Q: What does DFT-LDA give for CaCd2ZnSe4 (R3m)?
A: The formation energy is -0.82 eV per atom.

Q: What does HSE06 hybrid DFT give for monoclinic ordered AcLuTe2.5S0.5 (Cm, no. 8)?
A: The calculated electronic band gap is 0.72 eV.

Q: What does vdW-DF-C09 give for CoAl2 (Fm-3m)?
A: The elastic stiffness constant C44 is 46.22 GPa, the Voigt-Reuss-Hill Poisson ratio ν_VRH is 0.316, the polycrystalline longitudinal elastic wave velocity vl is 6.737 km/s, the speed of sound (shear waves, polycrystal) is 3.496 km/s and the θD^el is 473.3 K.

Experiment gives InSe (P-6m2) at ambient pressure a band gap of 1.31 eV (4 K, near-band-edge photoluminescence peak).
Task: estimate the MS0 result for epsilon-indium(II) selenide (P-6m2, no. 187) (under 6 GPa pressure).
Answer: calculated electronic band gap 1.00 eV

Q: What does PET-OMat-S (machine-learned potential) give for rhombohedral ordered SnSe0.75Te0.25 (R-3m, no. 166) ((0001) plane strained biaxially by -0.75%)?
A: The min. optical phonon freq. at Γ (imag. as negative) is -32.71 cm-1.

Task: estimate the DFT-LDA result for tetragonal Nb3IrNi2 (P4/mmm, no. 123) (at the lattice parameters of Nb3IrPt2).
Answer: DOS within ~0.2 eV of EF 1.010 states/eV per atom

Q: What does DFT-LDA give for orthorhombic Mg6Cu2AuBi3 (Immm, no. 71) (remark: doubtful: it includes the strain energy of another functional's geometry)?
A: The formation energy is -0.09 eV per atom.

Q: What does DFT (PBEsol) give for Cu2AuIn2 (P3m1)?
A: The mean atomic volume is 17.5 Å3/atom.

Task: estimate the vdW-DF2 result for orthorhombic Zr2Ni2Si (Immm, no. 71).
Answer: DOS within ~0.2 eV of EF 0.893 states/eV per atom

Q: What does PET-OMAD-S (machine-learned potential) give for orthorhombic ordered Mg0.5Zn0.5La2N2 (Cmmm, no. 65)?
A: The shear modulus (VRH average) is 34.78 GPa, the E_Hill is 93.37 GPa, the maximum zone-centre phonon frequency ω_max of the modelled cell is 448.1 cm-1, the Voigt-Reuss-Hill Poisson ratio ν_VRH is 0.342, the polycrystalline longitudinal elastic wave velocity vl is 4.794 km/s and the speed of sound (shear waves, polycrystal) is 2.347 km/s.

Q: What does HSE06 hybrid DFT give for Zn4RhCu (I4/mmm)?
A: The calculated electronic band gap is 0.00 eV.

Task: estimate the PET-OMat-S (machine-learned potential) result for Ni2CuSn (P63/mmc).
Answer: elastic stiffness constant C44 10.61 GPa, Voigt-Reuss-Hill Poisson ratio ν_VRH 0.407, polycrystalline longitudinal elastic wave velocity vl 4.372 km/s, speed of sound (shear waves, polycrystal) 1.729 km/s and θD^el 240.7 K

Task: estimate the HSE06 hybrid DFT result for orthorhombic tantalum disilicide (Cmcm, no. 63) (at the lattice parameters of ZrSi2).
Answer: DOS within ~0.2 eV of EF 0.358 states/eV per atom

Q: What does r2SCAN+SOC give for tetragonal Ta3Cr (P4/mmm, no. 123)?
A: The DOS within ~0.2 eV of EF is 1.220 states/eV per atom.

Q: What does BLYP give for MgZn2WN4 (I-42m) (remark: doubtful)?
A: The harmonic mean of the directional hole effective masses is 0.902 m0.

Q: What does DFT (PBEsol) give for orthorhombic LiLu2O3H (Immm, no. 71)?
A: The harmonic mean of the directional hole effective masses is 0.742 m0, the shear modulus (VRH average) is 113.0 GPa, the E_Hill is 275.6 GPa, the Voigt-Reuss-Hill Poisson ratio ν_VRH is 0.220 and the polycrystalline longitudinal elastic wave velocity vl is 5.601 km/s.

Q: What does r2SCAN+D3(BJ) give for orthorhombic Li2ZrGeN2O2 (Pmm2, no. 25) (remark: doubtful: the cell and its end members may not have kept one structure)?
A: The mixing energy relative to LiGeNO and LiZrNO in the Pmmn structure is 123.8 meV/atom.

Task: estimate the r2SCAN meta-GGA result for orthorhombic NbRhCo2Ni2 (Imm2, no. 44).
Answer: net spin moment 0.73 Bohr magnetons per atom

Q: What does GFN1-xTB (tight binding) give for trigonal Mo3S3Se2Te (P3m1, no. 156) (remark: doubtful: it relaxed to a cell whose proportions differ from the given one's by over 8%)?
A: The electron band mass is 0.87 m0.

Measurements on unstrained CuBiW2O8 (P1) find a smallest direct gap of 1.95 eV (powder, optical absorption).
Q: What does HSE06 hybrid DFT give for CuBiW2O8 (P1) (+0.5% biaxial strain in the (001) plane)?
A: The calculated direct band gap is 2.394 eV.

Q: What does Stillinger-Weber (force field) give for Cd4Zn2Se5Te (P3m1) (at 1.5 GPa)?
A: The mean atomic volume is 26.2 Å3/atom.

Task: estimate the PET-OMAD-S (machine-learned potential) result for RbMgScCl6 (P312).
Answer: mean atomic volume 29.2 Å3/atom

Task: estimate the HSE06 hybrid DFT result for tetragonal ZrAl2Mn3 (P4/mmm, no. 123).
Answer: mean atomic volume 17.0 Å3/atom

Q: What does r2SCAN+rVV10+SOC give for LaIr2B2N (I4/mmm)?
A: The formation energy is -1.06 eV per atom.

Q: What does r2SCAN meta-GGA give for InGaPSb (R3m) (+3.6% uniaxial strain along [0001], other dimensions held) (remark: without LO-TO splitting)?
A: The highest optical phonon frequency at Γ is 299 cm-1.

Task: estimate the OFR2 result for orthorhombic Zr2Nb (Cmcm, no. 63).
Answer: DOS within ~0.4 eV of EF 1.391 states/eV per atom

Task: estimate the r2SCAN meta-GGA result for tetragonal SrCu2O2 (I41/amd, no. 141).
Answer: ε(0) 13.6

Task: estimate the PET-OMat-S (machine-learned potential) result for hexagonal NaZnBi (P63mc, no. 186).
Answer: elastic stiffness constant C44 20.51 GPa, Voigt-Reuss-Hill Poisson ratio ν_VRH 0.264, polycrystalline longitudinal elastic wave velocity vl 2.964 km/s, speed of sound (shear waves, polycrystal) 1.678 km/s and θD^el 188.4 K

Q: What does rSCAN give for trigonal TaV2W3C3 (P3m1, no. 156)?
A: The calculated electronic band gap is 0.00 eV.

Q: What does HSE06 hybrid DFT give for Ta4W (R-3m) (-4.5% uniaxial strain along [11-20])?
A: The mean atomic volume is 17.4 Å3/atom.

Q: What does DFT-LDA give for RhCo3Zn4 (P4/mmm)?
A: The net spin moment is 0.26 Bohr magnetons per atom.

Q: What does r2SCAN+D3(BJ) give for NaGaP2Se3S3 (P1)?
A: The min. optical phonon freq. at Γ (imag. as negative) is 59.07 cm-1.